{"formula": "FrKI₂", "sg": "R-3m", "case": "+1.5% biaxial strain in the (0001) plane", "xc": "r²SCAN", "remark": "without LO-TO splitting", "ω_max(Γ) [cm⁻¹]": 100}
{"formula": "4Hb-TaS₂", "xc": "HSE06+D3(BJ)", "remark": "without LO-TO splitting", "ω_max(Γ) [cm⁻¹]": 417, "experiment": "TaS2 (2H, P63/mmc): highest zone-centre phonon = 400 cm⁻¹ (Raman spectroscopy)"}
{"formula": "Al4Sb3As", "sg": "R-3m", "case": "at 1.5 GPa", "xc": "PET-MAD-S 1.6 (machine-learned potential)", "remark": "without LO-TO splitting", "ω_max(Γ) [cm⁻¹]": 280}
{"formula": "Mg2HgZn3Te6", "sg": "P3m1", "xc": "GGA-PBEsol", "remark": "without LO-TO splitting", "ω_max(Γ) [cm⁻¹]": 284}